{"formula": "ordered Na₀.₅Li₀.₅BaAs", "sg": "No. 189", "case": "+1.5% biaxial strain in the (10-10) plane", "xc": "PBE", "hole conductivity effective mass (directional harmonic mean) [m₀]": 0.265, "strain energy [meV atom⁻¹]": 2.218, "average of the two in-plane principal stresses (tension taken as positive) [GPa]": 0.827}
{"formula": "Cd1 Pb1 Te2", "sg": "No. 8", "xc": "WC", "calculated energy band gap [eV]": 0.00}
{"formula": "Cl6 Nb1 Zr1", "sg": "No. 225", "xc": "LDA (VWN)", "DOS within ~0.2 eV of EF [states/eV per atom]": 0.618}
{"formula": "calcium titanium oxide", "sg": "No. 99", "xc": "PBE", "cell volume per atom [Å3/atom]": 12.3, "experimental value": "CaTiO3 (Pnma): volume 11.17 Å³/atom (298 K, diffraction)"}